Calculations on a ZrCoIn(21-31) slab (P-62m, no. 189) with DFT (r2SCAN) yield a specific surface energy of 1.7 J/m2.

Calculations on Cu<sub>7</sub>Ge<sub>2</sub> (P-62m, no. 189) with DFT (r2SCAN) yield an atomic volume of 13 Å³/atom.

With DFT (r2SCAN), we obtain for YTiSbO<sub>6</sub> (P312, no. 149) a modulus of rigidity (G) of 75 GPa and a Young's modulus E of 195 GPa.

Calculations on Pb<sub>2</sub>Cu<sub>3</sub>InO<sub>7</sub> (Pmmm, no. 47) with DFT (r2SCAN) yield an E<sub>f</sub> of -1.0 eV/atom.

Calculations on the (20-1) surface of AgO (C2/c) with DFT (PBEsol) yield a specific surface energy of 0.9 J/m2.

Calculations on a ScTaO<sub>4</sub>(100) slab (Cmmm, no. 65) with DFT (r2SCAN) yield a specific surface energy of 0.7 J/m2.

With r²SCAN0, we obtain for CsAlO2 (Fd-3m) a static dielectric constant κ of 11.

With DFT (r2SCAN), we obtain for La<sub>3</sub>Be<sub>2</sub>P<sub>4</sub>N<sub>11</sub> (P4bm, no. 100) an E<sub>f</sub> of -1.2 eV/atom.

Calculations on Ag<sub>3</sub>TaTe<sub>4</sub> (P-43m, no. 215) with r²SCAN+rVV10 yield an atomic volume of 32 Å³/atom.

With DFT (PBEsol), we obtain for Hf<sub>2</sub>TaN<sub>2</sub> (R3m, no. 160) an atomic volume of 13 Å³/atom.

Calculations on CdGa<sub>18</sub>P<sub>18</sub>S (P1, no. 1) with r²SCANh yield an atomic volume of 20 Å³/atom.

With DFT (r2SCAN), we obtain for Pt<sub>3</sub>Cu<sub>2</sub>ZnH<sub>2</sub> (P-3m1, no. 164) a magnetic moment of 0.0 μB/atom.

Calculations on Co<sub>3</sub>Ni (Pm-3m, no. 221) with DFT (r2SCAN) yield a calculated band-gap energy of 0.0 eV.

With Boltzmann equation in PET-MAD, on a structure that the potential relaxed and DFT didn't, we obtain for SnS (P2<sub>1</sub>3, no. 198) (temperature: 300) a wave-like tunneling fraction of κ<sub>L</sub> at 300 K from the Boltzmann transport equation with a machine learning potential of 3.39 %, a proportion of heat-carrying phonon scattering due to 4-phonon interactions at 300 K (Peierls-Boltzmann equation, machine-learning force field) of 4.1 %, a Λ<sub>50</sub> at 300 K (phonon BTE, MLIP) of 25.3 nm, an aa component of the lattice thermal conductivity tensor at 300 K (phonon Boltzmann equation, ML interatomic potential) of 2.65 W/(m·K), a BTE-calculated LTC along the b axis at 300 K using a machine-learning force field (MLFF) of 2.65 W/(m·K) and a κ<sub>L</sub> along c at 300 K (MLIP-BTE) of 2.65 W/(m·K). As measured, SnS (Pnma) has a thermal conductivity of 1.918 W/(m K) (polycrystal, 99% dense, 323 K, total conductivity from thermal diffusivity) and a thermal conductivity of 2.42 W/(m K) (single crystal, 300 K, light flash and DSC).

With r²SCAN+U with independent particles and r²SCAN+U's gap, we obtain for TiVO3 (C2/m) a difference in optical absorption threshold between polarizations of 0.16 eV, an independent-particle electronic dielectric constant of 10.48, an α(589 nm) of 35.73 per μm and a theoretical maximum solar cell efficiency for a film 30 nm thick of 19.0 %.

Calculations on Ag<sub>3</sub>VTe<sub>4</sub> (P-43m, no. 215) with r²SCAN+rVV10 yield an atomic volume of 32 Å³/atom.

With DFT (r2SCAN), we obtain for Cs<sub>2</sub>Sn<sub>2</sub>O<sub>3</sub> (R-3m, no. 166) a magnetic moment of 0.0 μB/atom.

With DFT (r2SCAN), we obtain for LiSrS (P4/nmm, no. 129) a calculated band-gap energy of 0.0 eV.

With r²SCAN+rVV10, we obtain for Al<sub>7</sub>Sn<sub>2</sub>GeSiSb<sub>7</sub> (P3m1, no. 156) a bulk modulus B<sub>0</sub> of 57 GPa.

With r²SCAN, from the Fermi surface, we obtain for NaCaIn2S4 (Imma) a ⟨ω<sub>p</sub>⟩ of 1.17 eV.

With DFT (PBEsol), we obtain for coesite (SiO<sub>2</sub>) (C2/c, no. 15) a modulus of rigidity (G) of 56 GPa and a Young's modulus E of 140 GPa. When it is measured, the shear modulus is 61.6 GPa (coesite, 298 K, Voigt-Reuss-Hill average) and the Young's modulus is 157.06 GPa (coesite, 298 K, isotropic aggregate average from single-crystal elastic constants).

With r²SCAN+U, we obtain for LuMgFeO<sub>4</sub> (R3m, no. 160) a bulk modulus B<sub>0</sub> of 160 GPa.

Calculations on CaNbN2 (R-3m) (double counting: following, bands: r2scan, kelvin: 600, wavelength: 633) with r²SCAN+DMFT at 600 K with no U on the anions yield an E<sub>g</sub> from paramagnetic DMFT optics of 0.0 eV, a R(633 nm) from DMFT of 21 %, an absorption coefficient at a wavelength of 633 nm from dynamical mean-field theory of 13.6 per μm, an optical spectral weight ratio SW_DMFT/SW_band (0.5 eV cutoff) of 94 %, a DMFT solar absorptance of a flat metal surface of 56 % and a visible light transmittance of a 10 nm film (DMFT) of 56 %.

With r²SCAN+D4, we obtain for HfTe (P-3m1, no. 164) a magnetic moment of 0.0 μB/atom.